- orthorhombic CoAgCu3 (space group Imm2), under uniaxial strain of -1.5% in the [010] direction: MACE-MPA-0 (machine-learned potential) volume 13.1 Å³ per atom
- cubic MgZnAl4O8 (space group F-43m): DFT-LDA (remark: doubtful) hole mass (harmonic mean over directions) 1.058 m_e
- Zn2GeSe3 (space group P3m1): HSE06 hybrid DFT calculated band gap 1.41 eV
- K3CoF6 (space group Fm-3m), +3% biaxial strain in the (001) plane: GGA-PBEsol net moment 0.40 μB per atom
- trigonal Zn4S3Te (space group P3m1): PET-MAD-S 1.6 (machine-learned potential) elastic constant C44 26.50 GPa, Poisson's ratio (Hill average) 0.297, longitudinal speed of sound in a polycrystal 4.802 km/s, transverse speed of sound in a polycrystal 2.580 km/s, elastic Debye temperature 307.4 K
- 2H-WTe2 (space group P63/mmc): optB88-vdW calculated smallest direct gap 0.912 eV
- Sc2GaAlO6 (space group Cm), -1.5% uniaxial strain along [100]: GGA-PBEsol (remark: doubtful) hole mass (harmonic mean over directions) 1.568 m_e
- tetragonal YSc2InN4 (space group I-4m2): GGA-PBEsol lowest optical phonon at the zone centre (negative if imaginary) 138.0 cm⁻¹
- rock salt LaP, biaxial ε∥ = +3%, (001) plane: GGA-PBE volume 29.1 Å³ per atom [expt.: unstrained LaP (Fm-3m): volume = 27.34 Å³/atom (diffraction)]
- tetragonal HfO2 (space group P42/nmc), under uniaxial strain of +3% in the [100] direction: DFT-LDA energy relative to the unstrained cell 7.550 meV/atom, uniaxial stress, positive in tension 7.819 GPa
- rhombohedral GaSc3O6 (space group R3), biaxial ε∥ = -2%, (0001) plane: GGA-PBEsol volume 10.8 Å³ per atom
- monoclinic MgZn5O6 (space group Cm), under uniaxial strain of -2% in the [100] direction: GGA-PBEsol volume 11.8 Å³ per atom
- InB3P4 (space group R3m): DFT-LDA density of states within about 0.2 eV of the Fermi level 0.205 states/eV per atom
- orthorhombic TiNiGe2 (space group Pmn21), uniaxial ε_[100] = -2.25%, ε⊥ = 0: GGA-PBE density of states within about 0.2 eV of the Fermi level 0.471 states/eV per atom, energy relative to the unstrained cell 5.442 meV/atom, uniaxial stress, positive in tension -5.283 GPa
- cubic BaF2 (space group Fm-3m): GW (G₀W₀@PBE) calculated smallest direct gap 9.800 eV [expt.: smallest direct gap = 11.0 eV (fluorite, single crystal, Γ15-Γ1 interband transition, above exciton peak, reflection spectra)]
- NaIO2F2 (space group Cmcm), +2.4% biaxial strain in the (010) plane, other dimensions held: GGA-PBEsol static permittivity 9.0